DFT results

compound; symmetry; case; method; volume [Å³/atom]; experiment
Ba3V2O7; I4/mmm; AFM, alternating (100) planes; PBEsol; 13.3; -
C10H8Cl2F2N2Pt; P-1; -; r2SCAN+D3(BJ)-ATM+SOC; 11.7; volume 11.95 Å³/atom (150 K, diffraction)
wurtzite zinc telluride; -; -1% uniaxial deformation along [11-20]; AM05; 28.1; unstrained ZnTe (P63mc): volume 27.59 Å³/atom (diffraction)
C2H5N11O2; P-1; at 3 GPa; HSE06+D3; 9.2; C2H5N11O2 (P-1) at ambient pressure: volume 10.44 Å³/atom (153 K, diffraction)